First-principles data

At the r2SCAN level, trigonal Sb3AlN2As2 (space group P3m1, trigonal) shows a volume per atom of 23.4 A^3/atom.
At the SevenNet-l3i5 (machine-learned potential) level, Rh7Ni5 (space group Pmm2) shows a volume per atom of 13.1 A^3/atom.
At the r2SCAN level, hexagonal ordered Cs0.5Rb0.5LaO2 (space group P-6m2, hexagonal) (-3% strain applied along the [1-100] axis) shows a volume per atom of 20.2 A^3/atom.
At the PBEsol level, Fe2Ni7 (space group P-62m) shows a volume per atom of 10.6 A^3/atom.
At the CHGNet 0.3.0+D3(BJ) (machine-learned potential) level, K2SnAs2 (space group Ibam) (+0.8% uniaxial strain along [010]) shows a volume per atom of 31.4 A^3/atom.
At the PBEsol level, cubic Mg2GeSe4 (space group Fd-3m, cubic) (biaxially strained by +1.5% in the (001) plane) shows a volume per atom of 23.1 A^3/atom.
According to PET-OMat-S+D3(BJ) (machine-learned potential), trigonal SnZrVS6 (space group P3m1, trigonal) has a volume per atom of 20.4 A^3/atom.
According to r2SCAN, LaF3 (space group P63/m) has a volume per atom of 16.5 A^3/atom. When LaF3 (P-3c1) is measured, the volume is 13.69 Å³/atom (diffraction).
According to r2SCAN, Ir8Li3ZnGe4 (space group I4/mmm) has a volume per atom of 13.2 A^3/atom.
According to PBEsol, MoS2 (space group P42/mnm) has a volume per atom of 17.9 A^3/atom. Measurements on MoS2 (R3m) find a volume of 17.68 Å³/atom (diffraction).
According to PET-OMat-S (machine-learned potential), rhombohedral SrAu3 (space group R-3m, rhombohedral) has a volume per atom of 24.7 A^3/atom.
At the PBEsol level, 4H-ZnS (space group P63mc) shows a volume per atom of 19.2 A^3/atom. Experiment gives it a volume of 19.81 Å³/atom (4-layer polytype, diffraction).
According to HSE06, cubic ZrAl6 (space group Fm-3m, cubic) has a volume per atom of 18.6 A^3/atom.
At the PBEsol level, hexagonal UPt2Sn (space group P63/mmc, hexagonal) (biaxially strained by +0.8% in the (0001) plane) shows a volume per atom of 21.2 A^3/atom.
At the HSE06 level, orthorhombic HfRh5 (space group Cmmm, orthorhombic) (biaxially strained by -1% in the (001) plane) shows a volume per atom of 14.3 A^3/atom.
According to r²SCAN+D3(BJ), triclinic C6H12S2 (space group P-1, triclinic) has a volume per atom of 9.9 A^3/atom.
At the LDA level, tetragonal Y6In2CN (space group P4/mmm, tetragonal) shows a volume per atom of 21.8 A^3/atom.
According to PET-OMat-S (machine-learned potential), rhombohedral ordered In0.8Al0.2As0.2Sb0.8 (space group R3m, rhombohedral) (biaxially strained by -0.5% in the (0001) plane) has a volume per atom of 33.5 A^3/atom.
At the EAM (force field) level, tetragonal Pd4Mg3Al (space group P4/mmm, tetragonal) (P4/mmm ordering, 33% unlike pairs) shows a volume per atom of 17.6 A^3/atom.
According to optPBE-vdW, hexagonal LaFe2Ga (space group P63/mmc, hexagonal) (remark: doubtful) has a volume per atom of 19.4 A^3/atom.
At the HSE06 level, trigonal Mn2FeNi9 (space group P-3m1, trigonal) shows a volume per atom of 11.4 A^3/atom.
At the HSE06 level, UAsSe (space group I4/mmm) shows a volume per atom of 23.0 A^3/atom. In experiments on UAsSe (P4/nmm), the volume is 22.11 Å³/atom (diffraction).
According to r2SCAN, orthorhombic Pd6AuCu2Sn3 (space group Pmmm, orthorhombic) (biaxially strained by -1.5% in the (010) plane) has a volume per atom of 15.7 A^3/atom.
At the rev-vdW-DF2 level, HNiTe2 (space group Pmn21) (remark: doubtful: two programs disagree under rev-vdW-DF2) shows a volume per atom of 20.4 A^3/atom.